Simulation summary

compound; symmetry; method; remark; heat of formation [eV atom⁻¹]; experiment
IrNi3Si4; R3; r²SCAN; doubtful: it includes the strain energy of another functional's geometry; -0.4; -
Ta₂V₃CN₄; I4/mmm; PET-MAD-S 1.6 (machine-learned potential); -; -1.0; -
ordered MgZr₀.₅Ti₀.₅O₃; Amm2; SevenNet-l3i5 (machine-learned potential); -; -2.7; -
Cs2LiScCl6; R-3m; MACE-MPA-0 (machine-learned potential); -; -2.2; -
Y2Hf3C4P; R3m; PET-MAD-S 1.6 (machine-learned potential); -; -0.9; -
ordered Hf₀.₂₅Ti₀.₇₅O₂; P2/m; LDA; -; -3.7; -
ordered AuCl₀.₅Br₀.₅; P3m1; PET-OMat-S (machine-learned potential); -; 0.0; -
CdSc₂O₄; Fd-3m; LDA; doubtful: it includes the strain energy of another functional's geometry; -3.1; -
Nb₃WSi₈; Immm; GGA-PBE; -; -0.4; -
BaNi₂P₂O₈; R-3; PBE+U; -; -2.6; -
Ga₄As₃; R-3m; GGA-PBEsol; -; -0.1; -
ZnGeN₂; R3m; LDA; doubtful: it includes the strain energy of another functional's geometry; -0.3; -
Bi₂SeTe₂; Cm; PET-OMat-S (machine-learned potential); doubtful: it includes the strain energy of another functional's geometry; -0.2; Bi2SeTe2 (R-3m): formation enthalpy -102 kJ/mol (at 298 K, by electromotive force measurements)
Ge₇C; Cm; PET-OMat-S (machine-learned potential); -; 0.3; -
PtPdNi₂; I-4m2; PET-OMat-S (machine-learned potential); -; 0.0; -
scheelite-type CeAsO₄; -; GGA-PBEsol; -; -2.3; -
GeSb₂SeTe₃; Imm2; PET-OMat-S (machine-learned potential); -; -0.1; -
KSrCl₃; P4/mbm; PBE+D3+SOC; doubtful: it includes the strain energy of another functional's geometry; -2.6; -
Co₂Al; P-3m1; vdW-DF; doubtful: it includes the strain energy of another functional's geometry; -0.3; -
Zr2SSeTe2; P3m1; LDA; -; -1.1; -
TaPtSe₄; P2/m; r2SCAN+D3(BJ); -; -0.6; -
Ge5STe4; I4/mmm; GGA-PBE; -; -0.1; -
cubic SbRb3; Fm-3m; BLYP; -; -0.5; -
Pt2Ni2SiGe3; Pm; RPBE; doubtful: it includes the strain energy of another functional's geometry; -0.4; -
RbNaO; P4/nmm; GGA-PBEsol; -; -0.8; -
ordered Sn₀.₀₆₂₅Ge₀.₁₈₇₅Si₀.₇₅; R3m; LDA; -; 0.0; -
RuTeSe; Pmn2₁; WC; -; -0.4; -
Ti₂N₂O; Cmc2₁; GGA-PBE; -; -1.9; -
Al₆P₅As; R3; SevenNet-0 (machine-learned potential); -; -0.6; -
ordered Cs₀.₅Rb₀.₅GeBr₃; Pm; r²SCAN; doubtful: it includes the strain energy of another functional's geometry; -1.3; -
NbMnSi; P-62m; GGA-PBE; doubtful: it includes the strain energy of another functional's geometry; -0.6; -
ordered CsPbCl₁.₅Br₁.₅; P-4m2; r²SCAN; -; -1.7; -